DFT results

(110)-oriented GeSiO$_4$ surface (C222$_1$, No. 20), 15.2-Å-thick slab | PBE | electron affinity 4.30 eV
rock-salt SnSe (Fm-3m), (001) surface, 17.8 Å film | PBE | electron affinity 3.93 eV; vs experimental value: SnSe (orthorhombic (GeS-type, Pnma)): electron affinity = 4.03 eV ((100) face, photoemission plus optical absorption)
(110)-oriented TiSnS$_4$ surface (Imma, No. 74), 7.5-Å-thick slab | PBE | electron affinity 5.44 eV
Si3As3N (P63/m), (0001) surface, 3.8 Å film | PBEsol | electron affinity 3.69 eV
(100)-oriented ZrHfO$_4$ surface (I$\bar{4}$m2, No. 119), 8.1-Å-thick slab | SCAN | electron affinity 2.66 eV
(100)-oriented GaB$_2$N$_3$ surface (Imm2, No. 44), 8.2-Å-thick slab | r²SCAN | electron affinity 3.44 eV
(010)-oriented monoclinic HfO$_2$ surface (P2$_1$/c, No. 14), 5.2-Å-thick slab | PBEsol | electron affinity 1.95 eV; vs experimental value: HfO2 (phase not stated): electron affinity = 2.7 eV
α-NaS (P-62m), (10-10) surface, 11.0 Å film | PBE0@PBE | electron affinity 2.59 eV
Hf$_2$TiS$_6$ (C2/m, No. 12), 2D sheet, 1L | LDA | electron affinity 5.83 eV
(10$\bar{1}$0)-oriented wurtzite InSb surface, 16.2-Å-thick slab | LDA | electron affinity 4.51 eV; vs experimental value: InSb (zincblende, F-43m): electron affinity = 4.59 eV (298 K)
Janus PtSSe (P3m1), sheet, 2 layers | PBE (remark: doubtful) | electron affinity 4.25 eV
PtS$_2$ (P$\bar{3}$m1, No. 164), 2D sheet, 2-layer slab | HSE06 | electron affinity 4.59 eV